DFT results

formula; symmetry; case; experiment; method; remark; average volume per atom [Å³ per atom]
CaCl2; R-3m; -; CaCl2 (Pnnm): volume = 28.09 Å³/atom (diffraction); LDA; doubtful: it relaxed to a cell whose proportions differ from the given one's by over 8%; 25
6H-SZn; -; -; SZn (16-layer polytype, P63mc): volume = 19.78 Å³/atom (diffraction); rVV10; -; 20
Mn₃Sn₂Ti₃; P6̄m2; -0.5% uniaxial strain along [0001]; -; SevenNet-l3i5 (machine-learned potential); -; 16
RuSiZr; P6̄2m; at 12 GPa; RuSiZr (P-62m) at ambient pressure: volume = 15.78 Å³/atom (diffraction); GGA-PBEsol; -; 15
α-NiS; P63/mmc; -; volume = 13.71 Å³/atom (300 K, diffraction); r²SCAN; -; 13
tetragonal BiOBr; P4/nmm; -; volume = 20.64 Å³/atom (diffraction); PBE+D3(BJ); -; 21
HfMoSe₅; I4mm; at 3 GPa; -; GGA-PBEsol; -; 36
Sb3In2; P-3m1; -; -; PET-OMAD-S (machine-learned potential); doubtful: it relaxed to a cell whose proportions differ from the given one's by over 8%; 29
Al₂La; P6/mmm; -; -; GGA-PBEsol; -; 23
ScAlB2N4; Pm; -3% uniaxial strain along [001]; -; SevenNet-0 (machine-learned potential); -; 9
Pd₅Zr; F4̄3m; -; -; EAM (force field); -; 17
ordered In₀.₅Al₀.₅BP₂; Amm2; +1% uniaxial strain along [001]; -; GGA-PBEsol; -; 17